[r2SCAN] TiSiC₂ (P6₃mc, hexagonal): formation energy = -0.28 eV/atom
[GW (G0W0 from PBEsol)] ScInO₃ (P6₃/mmc, hexagonal): calculated band gap = 3.36 eV
[HSE06] HgS (P6₃mc, hexagonal), starting from P63mc structure 1: calculated band gap = 0.43 eV [lab value: HgS (P3221): band gap 2.0 eV]
[PBE] In₂Ga₃P₄As (Imm2, orthorhombic), +1.6% biaxial (010) strain at constant perpendicular cell length: electron effective mass = 0.04 m_e
[PBE+D3(BJ)] WS₂ (P6₃/mmc, hexagonal), (0001) in-plane biaxial strain of -2%: lowest optical phonon at the zone centre (negative if imaginary) = 30.69 cm⁻¹, mean electronic relative permittivity = 11.52, long-wavelength refractive index (mean over directions) = 3.394 [lab value: unstrained WS2 (3R, R3m): electronic permittivity 19 (in the basal plane, 298 K, derived from reflectance at 0.83 um); unstrained WS2 (layered, uniaxial, P63/mmc): refractive index 2.44 (at 1550 nm, along c, spectroscopic ellipsometry)]
[rSCAN] TiIrCo2 (P4/mmm), -1% biaxial strain in the (110) plane: density of states within about 0.2 eV of the Fermi level = 0.940 states/eV per atom, mean Fermi velocity = 3.299 10⁵ m/s
[PBEsol] BaPbHf2O6 (P4/mmm): elastic constant C33 = 357.8 GPa, elastic constant C44 = 78.96 GPa, Poisson's ratio (Hill average) = 0.268, longitudinal speed of sound in a polycrystal = 5.743 km/s, transverse speed of sound in a polycrystal = 3.231 km/s, elastic Debye temperature = 443.1 K
[HSE06@PBE] anatase-type ZrO₂: calculated smallest direct gap = 6.146 eV [lab value: ZrO2 (monoclinic, P21/c): smallest direct gap 5.3 eV (electron energy loss spectroscopy)]
[MACE-MPA-0 (machine-learned potential)] VMoN₂ (P-6m2, hexagonal), +2% biaxial (0001) strain at constant perpendicular cell length: energy relative to the unstrained cell = 16.61 meV/atom, mean in-plane stress, positive in tension = 13.21 GPa
[HSEsol] BiSbTe₃, 2D sheet, +0.8% in-plane biaxial strain (remark: doubtful): electron affinity = 4.52 eV
[PBE] TaGaP (P-62m, hexagonal), ε_[0001] = +1.5%, uniaxial: density of states within about 0.2 eV of the Fermi level = 0.483 states/eV per atom, energy relative to the unstrained cell = 1.260 meV/atom, uniaxial stress, positive in tension = 1.728 GPa
[PET-OMat-S (machine-learned potential)] InGaAsSb (Pmm2, orthorhombic), (100) in-plane biaxial strain of -1.6%: energy relative to the unstrained cell = 4.474 meV/atom, mean in-plane stress, positive in tension = -1.526 GPa
[r2SCAN] ordered Hf₀.₅Zr₀.₅O₂ (I4₁/a, tetragonal), +3% biaxial (001) strain at constant perpendicular cell length: calculated band gap = 4.30 eV
[RPBE] Co₃S₄ (Fd-3m, cubic), ε_[001] = +0.8%, uniaxial: density of states within about 0.4 eV of the Fermi level = 0.736 states/eV per atom, energy relative to the unstrained cell = 0.358 meV/atom, uniaxial stress, positive in tension = 0.983 GPa
[PBE] Sr₂SBr₂ (Ibam, orthorhombic): formation energy = -2.08 eV/atom
[PBE] Mn₈Fe₅Ni₃ (P4/mmm, tetragonal): volume = 11.7 Å³/atom
[rev-vdW-DF2] Sn₃PtSe₈ (C2/m, monoclinic): lattice constant a = 11.77 Å, lattice constant b = 7.669 Å, lattice constant c = 6.649 Å, density = 6.546 g/cm³, mean distance to the nearest neighbour = 2.617 Å, β of the conventional cell = 90.08 °
[PET-OMat-S (machine-learned potential)] PdSe2 (Pa-3), started as pyrite (remark: doubtful: it includes the strain energy of another functional's geometry): energy relative to the Pbca structure = 0.020 meV/atom
[PBE] ordered Hf₀.₅Zr₀.₅Se₂ (Pc, monoclinic): mean distance from the Se site to its first shell of neighbours = 2.763 Å
[PBE+D3(BJ)] NaLiH2 (P4/mmm), -2% biaxial strain in the (001) plane: volume = 10.2 Å³/atom
[CHGNet 0.3.0 (machine-learned potential)] Cs₂PbSe₃ (C2/m, monoclinic), external pressure of 3 GPa: volume = 33.1 Å³/atom
[SevenNet-0 (machine-learned potential)] Na6AsBi (P-6m2): shear modulus (Hill average) = 5.86 GPa, Young's modulus (Hill average) = 15.77 GPa, elastic constant C11 = 24.73 GPa, elastic constant C12 = 17.58 GPa, elastic constant C13 = 8.99 GPa, elastic constant C33 = 33.49 GPa
[PBE] CoCuGe2 (Pmn21): density of states within about 0.2 eV of the Fermi level = 0.462 states/eV per atom
[rSCAN] LiAg₂BN₂ (I4/mmm, tetragonal): density of states within about 0.2 eV of the Fermi level = 0.149 states/eV per atom
[LDA] V₂O₅ (I4/mmm, tetragonal): density = 2.894 g/cm³, mean distance to the nearest neighbour = 1.764 Å, lattice constant a = 4.900 Å, lattice constant c = 8.693 Å, mean distance from the V site to its 5 nearest neighbours = 1.776 Å [lab value: V2O5 (rhombic, Pmmn): density 3.357 g/cm³ (291 K)]
[PBEsol] rock-salt PbSe (Fm-3m, cubic) (remark: without LO-TO splitting): highest zone-center phonon = 44 cm-1 [lab value: zone-centre TO phonon 44 cm⁻¹ (NaCl type, 77 K)]
[MACE-MPA-0 (machine-learned potential)] NaBiSe₂ (R3m, rhombohedral): formation energy = -0.58 eV/atom
[MACE-MPA-0 (machine-learned potential)] GaBAsSb (Pmm2, orthorhombic) (remark: doubtful: it relaxed to a cell whose proportions differ from the given one's by over 8%; without LO-TO splitting): highest zone-center phonon = 407 cm-1
[PBEsol] BaSrCa₂Sn₂ (Pmn2₁, orthorhombic): longest distance from Sn to its first shell of neighbours = 3.761 Å
[PBEsol] ordered Sn₀.₂₅Si₀.₇₅O₂ (P2/m, monoclinic), ε_[001] = -1.5%, uniaxial (remark: without LO-TO splitting): highest zone-center phonon = 924 cm-1
[PBE] ordered Mg₀.₂Zn₀.₈S (R3m, rhombohedral): formation energy = -0.92 eV/atom
[LDA] ZrSi3C4 (R3m) (remark: doubtful: it includes the strain energy of another functional's geometry): formation energy = 0.64 eV/atom